We ran LDA on a Zr substitutional on Hf in Ca3 Hf2 N6 Ta1 (C2/m) (1 out of 6) and found that its DOS near E$_{F}$ (about ±0.4 eV) is 0.159 states/eV per atom.
We ran rev-vdW-DF2 on a Sn substitutional on Ta (11-fold site) in alpha-Ta$_{5}$Si$_{3}$ (with 10% tin) and found that its DOS near E$_{F}$ (about ±0.4 eV) is 0.395 states/eV per atom.
We ran PBEsol on Dy1 O2 Rb1 (R$\bar{3}$m) and found that its DOS near E$_{F}$ (about ±0.2 eV) is 1.261 states/eV per atom, its ⟨v$_{F}$⟩ is 0.465 10⁵ m/s, its spin polarisation of the electronic states near the Fermi level is -100 % and its maximum local spin moment is 4.827 μ_B.
When Sc3Zr (Pmmn) is calculated with PBEsol, the DOS near E$_{F}$ (about ±0.4 eV) is 1.507 states/eV per atom, the modulus of rigidity (Hill average) is 36.99 GPa, the E$_{Hill}$ is 93.70 GPa, the Poisson's ratio (Hill) is 0.267, the polycrystalline longitudinal sound velocity is 5.348 km s⁻¹ and the isotropic aggregate V$_{S}$ is 3.017 km s⁻¹.
When Ca2 In4 O9 Sr1 (R32) is calculated with r2SCAN, the E$_{f}$ is -2.3 eV atom⁻¹.
We ran HSE06 on Zr2TiN3 (P-62c) and found that its theoretical band-gap energy is 0.0 eV.
We ran r2SCAN on a Gd substitutional on Mo in Mg1 Mo1 N2 (P6$_{3}$/mmc) (1 out of 8) and found that its theoretical HOMO-LUMO energy gap ΔE$_{HL}$ is 0.000 eV.
We ran r2SCAN on a (110) thin film of Ca3 Ga4 Si2 (film thickness ~8 Å, plane indexed on the ordered lattice, Sr replacing the outermost Ca atoms) and found that its DOS near E$_{F}$ (about ±0.2 eV) is 0.507 states/eV per atom.
We ran AM05 on C1 P1 Sc3 (Cmcm) (remark: doubtful: it includes the strain energy of another functional's geometry) and found that its E$_{f}$ is -1.0 eV atom⁻¹.
We ran PBEsol+DMFT on Rh5NiS8 (I-4m2) and found that its max. long-lived d moment (PM state) is 0.239 μ_B and its maximum short-time (τ = 0) d-shell moment is 1.320 μ_B.
We ran PET-OMat-S (machine-learned potential) on a Zr substitutional on Y in double perovskite Ba$_{2}$YOsO$_{6}$ (1 out of 4) (remark: not the ground state) and found that its substitution energy is -0.2 eV.
When the (110) facet of Ir1 Li1 Sb1 Sc1 (F$\bar{4}$3m) (11.3 Å thick) is calculated with vdW-DF-C09, the work function is 2.2 eV.
When the (110) surface of V3Au2 (I4/mmm) (8.6 Å film) is calculated with r2SCAN, the mean nearest-neighbour distance is 2.513 angstrom, the film thickness measured between the outermost atomic centers is 6.719 angstrom and the separation of the closest pair of atoms is 2.366 angstrom.
We ran r2SCAN on the (110) facet of Cs2 S1 Te2 Zn2 (C2/m) (4.1 Å thick) and found that its surface energy σ is 0.2 J m-2.
When neutral antisite Ag on the Al sublattice in Ag4 Al3 (R3) (supercell of 28 atoms) is calculated with r2SCAN, the DOS near E$_{F}$ (about ±0.4 eV) is 0.258 states/eV per atom.
When Ag7Al3 (Pm) is calculated with r2SCAN, the lattice parameter a is 4.043 angstrom, the b is 4.052 angstrom and the c-axis lattice parameter is 10.35 angstrom.
We ran r²SCAN-L on neutral antisite Th on the Os sublattice in Os1 Si3 Th1 (I4mm) (25-atom cell, chemical potentials of the pure elements) (remark: doubtful: it includes the strain energy of another functional's geometry) and found that its defect formation enthalpy ΔH$_{f}$ is 6.0 eV.
When the (11-20) surface of Ba2PdSe (R-3m) (9.1 Å film) is calculated with mBEEF, the VBM depth below vacuum is 3.4 eV.
We ran HISS on an Al substitutional on Mg in D019 Mg$_{3}$Y (1 out of 18) and found that its DOS near E$_{F}$ (about ±0.4 eV) is 0.550 states/eV per atom.
When a Na substitutional on Ca in B2 C2 Ca1 (I4/mcm) (1 out of 8) is calculated with PET-OMat-S (machine-learned potential), the substitution energy is 2.1 eV.
When PbFCl-type CeOCl (P4/nmm) is calculated with r2SCAN, the volume is 19 Å^3/atom. In experiments on it, the volume is 19.08 Å³/atom (diffraction).
We ran r2SCAN on a neutral O interstitial in Co3Pd (P4/mmm) (32-atom cell) and found that its maximum atomic displacement in the host lattice is 0.176 angstrom.
We ran MACE-MPA-0 (machine-learned potential) on a neutral S-on-Se antisite in CsAcSSe (R3m) (28-atom cell, from the pure elements) and found that its defect formation enthalpy ΔH$_{f}$ is -0.1 eV.
We ran HSE06+D3(BJ) on Cl substituting for I in AuI (Cmme) (1 in 16) (remark: doubtful: it includes the strain energy of another functional's geometry) and found that its substitution energy is 0.2 eV.
When a vanadium substitutional on Sn in A15 Nb$_{3}$Sn (Pm$\bar{3}$n) (1 out of 8) is calculated with HSE06, the substitution energy is 0.7 eV.
We ran LDA on a Cd substitutional on Ga (site 1 of 2) in Cu11 Ga3 (Pm) (1 out of 6) and found that its DOS near E$_{F}$ (about ±0.4 eV) is 0.292 states/eV per atom.
When the (010) facet of Nb1 Pt1 Si1 (Pnma) (7.6 Å thick) is calculated with BEEF-vdW, the theoretical band-gap energy is 0.0 eV.
When the (100) facet of Ag1 Ti3 (P4/nmm) (7.2 Å thick) is calculated with HSE03, the theoretical band-gap energy is 0.0 eV.
We ran HSEsol on the (010) facet of N2 Sc4 Se3 (C2/m) (7.3 Å thick) and found that its VBM depth below vacuum is 5.3 eV.
We ran HSE06 on a S substitutional on O (next to 1 Mo) in La6 Mo1 O12 (R$\bar{3}$) (with 2.78% sulfur) and found that its lattice parameter a is 10.30 angstrom, its c-axis lattice parameter is 10.01 angstrom, its mean separation between the doped site and its nearest neighbour (NN) is 2.516 angstrom and its relative change in volume per atom is 2.043 %.
We ran HSE06 on a (101) thin film of Ca1 Pt5 Y4 (approx. thickness: 10 Å, orientation: {510} (parent cubic basis)) and found that its theoretical band-gap energy is 0.0 eV.
We ran r2SCAN on rock-salt LaTe (Fm$\bar{3}$m) and found that its K$_{0}$ is 58 GPa. When LaTe (Fm-3m) is measured, the bulk modulus is 60.6 GPa.